crystal & symmetry & case & method & remark & result & lab value \\
\hline
NaCl-type barium monoselenide & - & (0 0 1) facet, thickness t = 16.7 Å & r²SCAN & - & average nearest-neighbor distance ⟨dNN⟩ 3.278 Å; slab thickness between the outermost nuclei 13.23 Å; closest atom–atom distance 3.250 Å & - \\
WSeTe & Imm2 & sheet, 2 layers & DFT-LDA & - & electron affinity (EA) 3.96 eV & - \\
ordered W0.75Mo0.25Se2 & Pmm2, no. 25 & Cl-on-Se substitution (Cl_Se) (site 2 of 4), 1 out of 16 & DFT-LDA & doubtful: the cell's symmetry or starting geometry may have kept it from a lower structure & computed largest eigenvalue gap in the neighborhood of the Fermi level 0.667 eV & - \\
InGa3O6 & R3 & - & GGA-PBE & - & unit-cell parameter a 5.189 Å; cell length c 13.87 Å; density ρ 6.469 g/cm3; average nearest-neighbor distance ⟨dNN⟩ 1.975 Å; average bond length from Ga to its 6 closest atoms 2.041 Å & - \\
Mg4AlSb & R-3m, no. 166 & (11-20) facet, thickness t = 9.4 Å & GGA-PBEsol & - & E_vac − EF 3.66 eV & - \\
Hg5In2Te8 & I-4m2, no. 119 & Tl-on-Hg substitution (Tl_Hg) (site 1 of 2), 1 out of 10 & PET-MAD-S 1.6 (machine-learned potential) & - & energy of substitution 0.03 eV & - \\
FeCoNi2 & Pmmm, no. 47 & (1 1 0) facet, thickness t = 6.0 Å & EAM (force field) & - & surface energy γ 1.72 J m⁻² & - \\
CaAl2Ge2 & P-3m1, no. 164 & - & GGA-PBE & - & unit-cell parameter a 4.215 Å; cell length c 7.165 Å & a = 4.176, c = 7.177 Å (293 K, diffraction) \\
ordered Sn0.125Ge0.125Si0.75 & R3m, no. 160 & neutral missing Sn atom (v_Sn), supercell of 32 atoms & r²SCAN & doubtful: the moment doesn't fit the electron count, so bands are partly filled on this k-mesh & total spin magnetic moment of the cell 1.407 μB; maximum site-projected spin moment 0.162 μB & - \\
B1 zirconium(IV) carbide & - & (0 0 1) facet, thickness t = 7.1 Å & WC & - & mean density of states in a window of roughly ±0.2 eV centred on EF 0.192 states/eV per atom & - \\
L10 NiFe & - & - & GGA-PBE & - & unit-cell parameter a 2.514 Å; cell length c 3.576 Å; density ρ 8.412 g/cm3; average nearest-neighbor distance ⟨dNN⟩ 2.514 Å; closest atom–atom distance 2.514 Å & a = 2.533, c = 3.582 Å (tetrataenite, tetraauricupride type, primitive tetragonal cell, Z=1); NiFe (tetrataenite, P4/mmm): density 8.275 g/cm³ (calculated from cell) \\
Bi3SbTe6 & Cm, no. 8 & two-dimensional structure, 1-layer & PBE+D4 & doubtful: it includes the strain energy of another functional's geometry & E_f -0.12 eV per atom & - \\
lead(II) oxalate (PbC2O4) & P-1, no. 2 & two-dimensional structure, 1-layer & HSE06@PBE & - & computed band gap 4.60 eV & - \\
lead monotelluride (PbTe) & P63/mmc, no. 194 & (0 1 0) facet, thickness t = 7.7 Å & GGA-PBEsol & - & electron affinity (EA) 4.20 eV & PbTe (Fm-3m): electron affinity 4.6 eV \\
SnPtS3Se & Pm, no. 6 & two-dimensional structure, 2-layer-thick film & PBE+D3(BJ) & - & me* 0.72 m0 & - \\
Ni2CuAl3 & Cmmm & - & GGA-PBE & - & mean density of states in a window of roughly ±0.4 eV centred on EF 0.300 states/eV per atom & - \\
ordered Na0.5Li0.5O4Cl & Amm2, no. 38 & - & HSE06@PBE & - & computed band gap 7.49 eV & - \\
alpha-zirconium & P63/mmc, no. 194 & (11-20) facet, thickness t = 11.1 Å & DFT-LDA & - & mean density of states in a window of roughly ±0.2 eV centred on EF 1.163 states/eV per atom & - \\
PdNiGe2 & Pmn21 & - & MACE-MPA-0 (machine-learned potential) & - & V/N 15.2 Å³/atom & - \\
ordered Mg0.2Cd0.4Zn0.4Te & R3m, no. 160 & (11-20) facet, thickness t = 6.7 Å & HSE & - & ionization potential (IP) 5.83 eV & - \\
dicobalt silicate (Co2SiO4) & I41/amd, no. 141 & Al-on-Si substitution (Al_Si), 1 out of 4 & AM05 & doubtful: it includes the strain energy of another functional's geometry & energy of substitution 0.10 eV & - \\
wurtzite AlN & P63mc & (10-10) surface, 8.1 Å film & PBE+rVV10L & - & electron affinity (EA) 3.25 eV & AlN (P63mc): electron affinity 1.9 eV \\
ordered Sc0.5In0.5N & - & (110)-oriented slab, roughly 9 Å in thickness, a {100} face of the cubic parent, outermost scandium substituted with aluminum & GGA-PBEsol & - & average nearest-neighbor distance ⟨dNN⟩ 2.158 Å; separation of the outermost nuclei along the surface normal 6.947 Å; distance from a substituted site to the nearest host atom in the film 1.937 Å & - \\
NiCu3 & Pmmm, no. 47 & - & GGA-PBE & - & ⟨vF⟩ 4.935 10⁵ m/s & - \\